Simulation summary

Li6NCl3 in P-3m1, trigonal, neutral lithium monovacancy (VLi) (next to 3 Li and 3 N), 40-atom cell by HSE => theoretical largest energy gap near the Fermi level 2.802 eV, theoretical electronic gap between occupied and empty levels 0.000 eV, total spin magnetic moment of the cell 1 μ_B, maximum site-projected spin moment 0.355 μ_B
Ag2HgSiSe2Te2 in C2, monoclinic, lithium substitutional on mercury (LiHg), 1 in 4 by HSE => theoretical largest energy gap near the Fermi level 0.891 eV, theoretical electronic gap between occupied and empty levels 0.000 eV
PbCd5S2Se4 in Cm, neutral H interstitial, 36-atom cell by GAM => theoretical largest energy gap near the Fermi level 1.025 eV, theoretical electronic gap between occupied and empty levels 0.000 eV
PbGeP2O8 in C2/c, monoclinic, silicon substitutional on germanium (SiGe), 1 in 4 by r2SCAN+rVV10 => theoretical largest energy gap near the Fermi level 5.069 eV, theoretical electronic gap between occupied and empty levels 5.069 eV
β-Al2TiO5 in Cmcm, orthorhombic, palladium substitutional on aluminum (PdAl), 12.5% Pd by GGA-PBEsol (remark: doubtful) => theoretical largest energy gap near the Fermi level 1.062 eV
hafnium zirconium sulfide HfZr2S6 in R-3, rhombohedral, tantalum substitutional on hafnium (TaHf), 1 in 4 by r2SCAN+D3(BJ) => theoretical largest energy gap near the Fermi level 1.018 eV, theoretical electronic gap between occupied and empty levels 0.000 eV
ordered Cd0.25Hg0.5Zn0.25Te in P-4m2, tetragonal, neutral tellurium monovacancy (VTe) (next to 2 Cd and 2 Hg), 32-atom cell by HSE03 => theoretical largest energy gap near the Fermi level 0.929 eV, theoretical electronic gap between occupied and empty levels 0.929 eV
yttrium scandium gallium nitride Y3Sc2GaN6 in Cm, monoclinic, neutral antisite scandium on the yttrium sublattice (ScY) (site 3 of 3), 36-atom cell by revPBE0 => theoretical largest energy gap near the Fermi level 2.451 eV, theoretical electronic gap between occupied and empty levels 2.451 eV
KBrF6 in R-3m, rhombohedral, sodium substitutional on potassium (NaK), 1 in 8 by TASK => theoretical largest energy gap near the Fermi level 4.732 eV, theoretical electronic gap between occupied and empty levels 4.732 eV
silver indium sulfide AgInS2 in R3m, rhombohedral, neutral sulfur monovacancy (VS) (6-fold site), 28-atom cell by HSE => theoretical largest energy gap near the Fermi level 1.377 eV, theoretical electronic gap between occupied and empty levels 1.377 eV [expt.: undoped AgInS2 (chalcopyrite, I-42d): band gap 1.9 eV (298 K, low-temperature form)]
beta-Lu2Si2O7 by DD-r2SCANH => theoretical largest energy gap near the Fermi level 8.241 eV, theoretical electronic gap between occupied and empty levels 8.241 eV [expt.: optical gap 7.15 eV (10 K, exciton peak in synchrotron VUV luminescence excitation)]
durangite (NaAlAsO4F), neutral helium interstitial (He_i), 32-atom cell by DD-r2SCANH => theoretical largest energy gap near the Fermi level 8.250 eV, theoretical electronic gap between occupied and empty levels 8.250 eV